DFT results

ordered CdSe<sub>0.5</sub>Te<sub>0.5</sub> (Cm), biaxially strained by +2% in the (001) plane; DFT (PBEsol); mean atomic volume: 31.8 Å³/atom
ordered Cd<sub>0.5</sub>Hg<sub>0.5</sub>Te (P-4m2); r²SCAN+D3(BJ); mean atomic volume: 34.6 Å³/atom
NbTe<sub>4</sub> (P4/mcc); LAK; mean atomic volume: 32.2 Å³/atom; vs experimental value: volume 27.67 Å³/atom (diffraction)
TaMoSe4 (P-3m1), +1.5% biaxial strain in the (0001) plane; PBE+D3(BJ); mean atomic volume: 21.1 Å³/atom
Pt<sub>2</sub>FeCr (Pmmm); PET-OMat-S (machine-learned potential); mean atomic volume: 13.4 Å³/atom
Hf2ZrTiO8 (P-42m), +0.75% biaxial strain in the (001) plane; DFT (PBEsol); mean atomic volume: 10.8 Å³/atom
CuHf (P-6m2); DFT (PBEsol); mean atomic volume: 17.0 Å³/atom
ordered In<sub>0.5</sub>Ga<sub>0.5</sub>Se (P4/mmm); DFT (PBEsol); mean atomic volume: 22.4 Å³/atom
3C-SiC (F-43m), -0.5% axial strain in the [001] direction; vdW-DF-cx; mean atomic volume: 10.5 Å³/atom; vs experimental value: unstrained SiC (F-43m): volume 10.35 Å³/atom (diffraction)
Co2PtNiSi4 (Pm), at 4.5 GPa; DFT (PBEsol); mean atomic volume: 12.2 Å³/atom
BiSbSeTe2 (C2/m), C2/m order with 67% unlike pairs; PBE+D3(BJ); mean atomic volume: 30.6 Å³/atom
Sb<sub>2</sub>Te<sub>3</sub> (R-3m), at 6 gigapascals; PBE+D3; mean atomic volume: 29.3 Å³/atom; vs experimental value: Sb2Te3 (R-3m) at ambient pressure: volume 31.24 Å³/atom (diffraction)
ordered Ge<sub>0.4</sub>Si<sub>0.6</sub> (C2/m), biaxially strained by -1.2% in the (001) plane; GFN1-xTB (tight binding); mean atomic volume: 22.6 Å³/atom
TiNbSn<sub>2</sub>O<sub>6</sub> (I4mm), biaxially strained by +1.5% in the (001) plane; DFT (PBEsol); mean atomic volume: 13.0 Å³/atom
TaCo2 (Fd-3m), -0.5% biaxial strain in the (111) plane; DFT (PBEsol); mean atomic volume: 12.1 Å³/atom; vs experimental value: unstrained TaCo2 (Fd-3m): volume 12.59 Å³/atom (diffraction)
ordered Sn<sub>0.5</sub>Ge<sub>0.4</sub>Si<sub>0.1</sub> (Cm), +1% axial strain in the [010] direction; DFT (LDA); mean atomic volume: 26.9 Å³/atom
rutile SnO<sub>2</sub> (P4<sub>2</sub>/mnm), -1% axial strain in the [100] direction; MACE-MPA-0 (machine-learned potential); mean atomic volume: 12.5 Å³/atom; vs experimental value: unstrained SnO2 (P42/mnm): volume 11.92 Å³/atom (diffraction)
rock-salt SrSe; DFT (r2SCAN); mean atomic volume: 31.0 Å³/atom; vs experimental value: volume 30.23 Å³/atom (diffraction)
Sn<sub>2</sub>TiSe<sub>6</sub> (C2/m), -1.5% axial strain in the [010] direction; r²SCAN+rVV10; mean atomic volume: 25.1 Å³/atom
NiCo<sub>2</sub>Si<sub>6</sub> (P-3m1), biaxially strained by -1.2% in the (0001) plane; DFT (PBEsol); mean atomic volume: 12.4 Å³/atom
Heusler SnMnNi<sub>2</sub> (Fm-3m); DFT (LDA); mean atomic volume: 12.8 Å³/atom; vs experimental value: volume 13.85 Å³/atom (diffraction)
Pb6S5Se (P-3m1); DFT (PBE); mean atomic volume: 27.6 Å³/atom
NaCl-type LaP; PET-MAD-S 1.6 (machine-learned potential); mean atomic volume: 27.4 Å³/atom; vs experimental value: volume 27.18 Å³/atom (diffraction)
InMn<sub>3</sub>O<sub>6</sub> (R3); PET-OMat-S (machine-learned potential) (remark: not the ground state); mean atomic volume: 11.4 Å³/atom
In2GaN2As (P3m1), +2% uniaxial strain along [0001]; PET-OMAD-S (machine-learned potential); mean atomic volume: 17.7 Å³/atom
ordered In<sub>0.75</sub>Ga<sub>0.25</sub>P (P-43m); WC; mean atomic volume: 24.5 Å³/atom
rutile HfO<sub>2</sub>; SevenNet-0 (machine-learned potential); mean atomic volume: 12.7 Å³/atom; vs experimental value: HfO2 (P21/c): volume 11.53 Å³/atom (diffraction)
ordered Sc<sub>0.5</sub>Ga<sub>0.5</sub>N (R-3m); DFT (PBE); mean atomic volume: 10.7 Å³/atom
Al<sub>2</sub>GaInSb<sub>4</sub> (R3m); DFT (PBEsol); mean atomic volume: 30.3 Å³/atom
rock-salt ErSb (Fm-3m), biaxially strained by -2% in the (111) plane; DFT (PBE); mean atomic volume: 30.1 Å³/atom; vs experimental value: unstrained ErSb (Fm-3m): volume 28.46 Å³/atom (diffraction)
Hf<sub>7</sub>Sr (Pmm2); BLYP; mean atomic volume: 24.9 Å³/atom
InI (Cmcm); PET-OMat-S (machine-learned potential); mean atomic volume: 39.1 Å³/atom; vs experimental value: volume 37.35 Å³/atom (diffraction)